{"formula": "lutetium(III) sulfide", "sg": "Pnma, No. 62", "case": "on the lattice of Bi2S3", "xc": "HSE06+D3(BJ)", "calculated band gap [eV]": 2.68, "experimental value": "unstrained Lu2S3 (corundum, R-3c): band gap = 3.18 eV"}
{"formula": "AlB3N4", "sg": "Imm2, No. 44", "xc": "rev-vdW-DF2", "calculated smallest direct gap [eV]": 2.772}
{"formula": "MnFe3Pd", "sg": "I4mm, No. 107", "xc": "PET-OMat-S (machine-learned potential)", "volume [Å³ per atom]": 12.9}
{"formula": "ordered MgZr0.5Ti0.5O3", "sg": "R3, No. 146", "case": "+2.4% biaxial strain in the (11-20) plane", "xc": "DFT (r2SCAN)", "remark": "doubtful", "mean electron effective mass [electron masses]": 3.91}
{"formula": "CoNi2Pd2Cu3", "sg": "P4mm", "xc": "DFT (PBEsol)", "net magnetic moment [μB per atom]": 0.40}
{"formula": "Sc2CF2", "sg": "R-3m, No. 166", "xc": "HSE06+D3(BJ)", "remark": "doubtful: it includes the strain energy of another functional's geometry", "formation energy [eV per atom]": -2.64}
{"formula": "BeSiAs2", "sg": "Amm2", "xc": "DFT (PBEsol)", "calculated band gap [eV]": 0.00}
{"formula": "CdMg3O4", "sg": "R-3m", "xc": "RPA@r²SCAN", "formation energy [eV per atom]": -2.57}
{"formula": "CsYMnCl6", "sg": "P-31c, No. 163", "xc": "BLYP", "remark": "doubtful", "hole mass (harmonic mean over directions) [m_e]": 4.945}
{"formula": "HfZrVS6", "sg": "P3m1, No. 156", "xc": "rev-vdW-DF2", "formation energy [eV per atom]": -1.43}
{"formula": "IrPtAg2Al4", "sg": "P4mm, No. 99", "case": "+1.5% uniaxial strain along [100]", "xc": "MACE-MPA-0 (machine-learned potential)", "volume [Å³ per atom]": 15.4}
{"formula": "RbV2S2O", "sg": "P4/mmm, No. 123", "xc": "DFT (PBEsol)", "volume [Å³ per atom]": 17.8}
{"formula": "Mg2HgSe2Te", "sg": "Cm, No. 8", "xc": "WC", "volume [Å³ per atom]": 29.1}
{"formula": "Ba4NiAgO8", "sg": "Cmmm, No. 65", "case": "+2% uniaxial strain along [100], other dimensions held", "xc": "DFT (r2SCAN)", "net magnetic moment [μB per atom]": 0.05}
{"formula": "CoPt3", "sg": "Pm-3m, No. 221", "case": "+1.5% uniaxial strain along [110]", "xc": "DFT (r2SCAN)", "volume [Å³ per atom]": 14.6, "experimental value": "unstrained CoPt3 (Pm-3m): volume = 14.06 Å³/atom (diffraction)"}
{"formula": "Ba2CoAl", "sg": "R3m, No. 160", "xc": "PBEsol+DMFT", "largest lasting moment of a d shell in the paramagnet [μB]": 0.220, "largest instantaneous moment of a d shell [μB]": 1.382, "mass enhancement of the quasiparticles": 1.195}
{"formula": "Fe2Co2Cu5Au3", "sg": "Cm, No. 8", "case": "-0.5% biaxial strain in the (001) plane", "xc": "hybrid DFT (HSE06)", "net magnetic moment [μB per atom]": 0.87}
{"formula": "ZrTaAl", "sg": "P6_3/mmc, No. 194", "xc": "PET-OMAD-S (machine-learned potential)", "shear modulus (Hill average) [GPa]": 51.76, "Young's modulus (Hill average) [GPa]": 137.0, "elastic constant C11 [GPa]": 205.5, "elastic constant C12 [GPa]": 129.4, "elastic constant C13 [GPa]": 46.70, "elastic constant C33 [GPa]": 309.3}
{"formula": "MnIr2Ga", "sg": "Fm-3m", "xc": "MS-PBEl", "density of states within about 0.2 eV of the Fermi level [states/eV per atom]": 0.608, "mean Fermi velocity [10⁵ m/s]": 3.016, "spin polarisation near the Fermi level [%]": 92.47, "largest spin moment on one atom [μB]": 3.562}
{"formula": "ordered Zr0.5Ti0.5PdSi", "sg": "P-4m2, No. 115", "xc": "DFT (r2SCAN)", "remark": "doubtful", "mean electron effective mass [electron masses]": 0.88}
{"formula": "Ruddlesden-Popper barium orthostannate", "xc": "WC", "calculated smallest direct gap [eV]": 3.096}
{"formula": "Ta2Nb2VC5", "sg": "R3m", "xc": "DFT (PBEsol)", "density of states within about 0.2 eV of the Fermi level [states/eV per atom]": 0.383}
{"formula": "ordered Si0.5Sn0.5", "sg": "I-4, No. 82", "case": "+1.6% biaxial strain in the (001) plane", "xc": "DFT (r2SCAN)", "remark": "doubtful", "mean electron effective mass [electron masses]": 0.28}
{"formula": "silver thioarsenate", "sg": "Pmn2_1, No. 31", "case": "+2% biaxial strain in the (100) plane, other dimensions held", "xc": "DFT (PBEsol)", "energy relative to the unstrained cell [meV/atom]": 7.126, "mean in-plane stress, positive in tension [GPa]": 2.611}